Simulation summary

Q: What does GLLB-SC give for PbCaSO₆ (space group P312, #149)?
A: The computed band-gap energy is 3.53 eV.

Q: What does HSE12+SOC give for CaPd2GeSi (space group I4mm)?
A: The computed band-gap energy is 0.00 eV.

Task: estimate the r2SCAN result for Zn₃MgO₂S₂ (space group Pmm2, #25).
Answer: computed band-gap energy 1.74 eV

Q: What does TASK give for bromine monochloride (BrCl) (space group Cmcm, #63)?
A: The computed band-gap energy is 2.52 eV.

Q: What does PBEsol give for BeHg₂SeTe₂ (space group Imm2, #44) (at p = 3 GPa)?
A: The computed band-gap energy is 0.00 eV.

Q: What does r2SCANh give for Lu₂La₄O₉ (space group P3m1, #156)?
A: The computed band-gap energy is 5.09 eV.

Task: estimate the HSE06 result for AgNa₂As (space group Cmcm, #63) (constrained to the Na₂AgSb lattice).
Answer: computed band-gap energy 1.03 eV

Q: What does r2SCAN give for cristobalite-type PNO (space group I2₁2₁2₁, #24) ((010)-plane biaxial strain: +2%, cell clamped out of plane)?
A: The computed band-gap energy is 5.72 eV.

Task: estimate the HSE06 result for InAgGeSe₄ (space group I4̄, #82) (+1.5% [001] uniaxial strain, lateral dimensions fixed).
Answer: computed band-gap energy 1.88 eV
Experiment gives unstrained InAgGeSe4 (tetragonal) a band gap of 1.58 eV.

Task: estimate the DD-RSH-CAM result for BaSrHf2O6 (space group R3) (+2.25% shear strain between [0001] and [11-20]).
Answer: computed band-gap energy 7.53 eV

Q: What does PBEsol give for PbRhTiLi (space group F4̄3m, #216) (+1% [001] uniaxial strain, lateral dimensions fixed)?
A: The computed band-gap energy is 1.02 eV.

Q: What does LDA give for ZrHfSe₁₀ (space group Amm2, #38)?
A: The computed band-gap energy is 0.00 eV.

Task: estimate the HSE06 result for CaZnGe (space group P4/nmm).
Answer: computed band-gap energy 0.00 eV

Q: What does DD-RSH-CAM give for Al₂CaGe₂O₈ (space group P3̄, #147) (constrained to the SrAl₂Ge₂O₈ lattice)?
A: The computed band-gap energy is 8.08 eV.

Q: What does PBE0 give for RbGaH4 (space group F-43m) (+0.5% biaxial strain in the (111) plane)?
A: The computed band-gap energy is 6.62 eV.

Task: estimate the HSE06 result for PbZnP₂ (space group I4̄2d, #122) (constrained to the ZnSnP₂ lattice).
Answer: computed band-gap energy 0.81 eV

Task: estimate the PBEsol result for La2O2Se (space group I4/mmm) (-1% biaxial strain in the (001) plane).
Answer: computed band-gap energy 2.48 eV

Q: What does HSE06 give for barium oxide (BaO) (space group P6₃mc, #186)?
A: The computed band-gap energy is 3.54 eV.
When BaO (NaCl structure, Fm-3m) is measured, the band gap is 3.98 eV (2 K, direct, at X).

Task: estimate the M06-2X result for lanthanum oxybromide (LaOBr) (space group P4/nmm, #129) (at p = 1.5 GPa).
Answer: computed band-gap energy 7.85 eV
In experiments on LaOBr (P4/nmm) at ambient pressure, the band gap is 5.35 eV (powder, diffuse reflectance).

Task: estimate the HSE03 result for Ni₂SrSi₂ (space group I4/mmm, #139).
Answer: computed band-gap energy 0.00 eV

Task: estimate the PBEsol result for MgS (space group P42/mnm).
Answer: computed band-gap energy 3.29 eV

Task: estimate the HSE06 result for Mo₂NbTa (space group C2/m, #12).
Answer: computed band-gap energy 0.00 eV

Task: estimate the HSE06 result for AlPt₃ (space group Pm3̄m, #221) (-2.25% [111] uniaxial strain, lateral dimensions fixed).
Answer: computed band-gap energy 0.00 eV

Task: estimate the r2SCAN result for PtMn₃ (space group Pm3̄m, #221) ((110)-plane biaxial strain: +3%, cell clamped out of plane).
Answer: computed band-gap energy 0.00 eV
Measurements on unstrained PtMn3 (cubic L1_2, Pm-3m) find a band gap of 0 eV (metallic, no gap).

Task: estimate the SG4 result for InCdPS (space group R3m, #160).
Answer: computed band-gap energy 0.73 eV

Q: What does GLLB-SC give for GeBi4Te7 (space group P-3m1) (+1.5% shear strain between [1-100] and [0001])?
A: The computed band-gap energy is 1.03 eV.
In experiments on unstrained GeBi4Te7 (P-3m1), the band gap is 0.22 eV (0 K, intrinsic conductivity against temperature).

Q: What does HSE12s give for Zn₄MgSe₃Te₂ (space group Cm, #8) (-1% (001) biaxial strain)?
A: The computed band-gap energy is 2.32 eV.

Task: estimate the r2SCAN result for PbSnGe₇Si (space group Cm, #8).
Answer: computed band-gap energy 0.00 eV

Task: estimate the r2SCAN+SOC result for NbV₄ (space group R3̄m, #166) (at p = 12 GPa).
Answer: computed band-gap energy 0.00 eV

Q: What does DSH+SOC give for Zn₂CdMgO₄ (space group R3m, #160)?
A: The computed band-gap energy is 2.95 eV.

Task: estimate the HSE06+D3(BJ) result for Ti₄HfS₄Se₆ (space group P3m1, #156) (uniaxially strained by -2.4% along [11̄00]).
Answer: computed band-gap energy 0.00 eV

Q: What does HSE06 give for AuAgPt₂ (space group P2/m, #10) (+2% (001) biaxial strain)?
A: The computed band-gap energy is 0.00 eV.